First-principles data

Within HSE06, YAgO2 in R-3m is found to have a formation energy of -2.37 eV/atom.

rhombohedral BiAlO3 in R3c was studied in r2SCAN (remark: without LO-TO splitting), where its highest zone-center phonon frequency equals 743 cm-1.

BaCeCl6 in R-3 was studied in r2SCAN, where its formation energy equals -2.47 eV/atom.

Zr2B in R-3m was studied in r2SCAN, from the optical spectrum, where its plasma energy of the free electrons equals 3.67 eV.

Within r2SCAN+rVV10, Ba2Pb in Pnma is found to have a volume of 44.0 Å³/atom.

Within r2SCAN, Li4(BH4)Cl3 in Cmc21 is found to have a largest coupling of a longitudinal thickness vibration of 5.2 %, a largest longitudinal piezoelectric stress coefficient of 0.32 C/m², a largest transverse coefficient e31,f of a clamped film of 0.37 C/m², a largest harvesting figure e31,f²/ε of 2.4 GPa, a hydrostatic piezoelectric coefficient of 1.3 pC/N and a least principal strain coefficient in a field along the polar axis of -8.5 pC/N.

Within HSE06, AlBN2 in R-3m is found to have a volume of 9.3 Å³/atom.

Within phonons alone in r2SCAN, at 300 K, RbCu4S3 in P4/mmm is found to have a mean free path of electrons at 300 K in r2SCAN of 3.5 nm.

alpha-ThSi2-type strontium disilicide was studied in r2SCAN, from the optical spectrum, where its plasma energy of the free electrons equals 3.65 eV.

Na3LiW2O8 in P1 was studied in r2SCAN, where its formation energy equals -2.32 eV/atom.

Within r2SCAN+rVV10, β-gallium oxide hydroxide is found to have a density of 5.46 g/cm³, an energy above competing phases of 10 meV/atom and a cohesive energy of 4.54 eV/atom. When GaO(OH) (phase not stated) is measured, the density is 5.23 g/cm³ (orthorhombic).

BaGe in Cmcm was studied in r2SCAN, where its share of sunlight that a flat surface absorbs equals 60 %, its plasmonic quality −ε1/ε2 at 633 nm equals 0.00, its reflectance at 633 nm equals 40 %, its transmittance of daylight through a film 10 nm thick equals 33 %, its contrast of the reflectance between polarisations at 633 nm equals 9 points and its mean ε2 of the transitions between bands from 800 to 2500 nm equals 11.4.

K2AuAs in Cmcm was studied in r2SCAN, where its electronic permittivity equals 6.39, its lowest optical vibration at Γ equals 43 cm⁻¹ and its highest vibration at Γ, with the longitudinal shift equals 225 cm⁻¹.

Cs3Ca2H4F3 in I4/mmm was studied in HSE06, where its calculated band gap equals 4.77 eV.

RbAgS in Cmcm was studied in DD-RSH-CAM with spin-orbit coupling, where its calculated band gap equals 3.94 eV.

SrIBr (strontium bromoiodide) in Pnma was studied in r2SCAN+rVV10, where its calculated band gap equals 4.03 eV. When it is measured, the optical gap is 5.7 eV (78 K).

Hf2SeS3 in R-3m was studied in HSE06, where its calculated least direct gap equals 1.38 eV.

Within PBEsol, fully quasi-harmonic, HfTi2N in Cmmm is found to have a mean linear thermal expansion at 300 K in the full quasi-harmonic approximation by PBEsol of 6.0 10⁻⁶/K.

Within r2SCAN, YN (yttrium(III) nitride) in P63/mmc (treated as non-magnetic) is found to have a density of 4.98 g/cm³ and a cohesive energy of 6.31 eV/atom. Experiment gives YN (Fm-3m) a cohesive energy of 1197 kJ/mol (heats of formation). Experiment gives YN (cubic, Fm-3m) a density of 5.87 g/cm³.

V2WRu2Si in P-3m1 was studied in r2SCAN, where its density equals 10.71 g/cm³, its cohesive energy equals 6.23 eV/atom and its states at Fermi level equals 0.215 per eV per atom.

Within HSE06, LiTiPtIn in F-43m is found to have a calculated band gap of 1.36 eV.

Within PBEsol, PtAlGe in Pnma is found to have a density of 9.45 g/cm³ and a states at Fermi level of 0.35 per eV per atom.

Y2AlSi3 in P6/mmm was studied in isotropic Eliashberg theory in r2SCAN, where its superconducting temperature by isotropic Eliashberg theory in r2SCAN equals 4.6 K.

Li2TlSb in Fm-3m was studied in HSE06, of the electrons alone, at long wavelengths, where its birefringence equals 0.000 and its refractive index equals 6.440.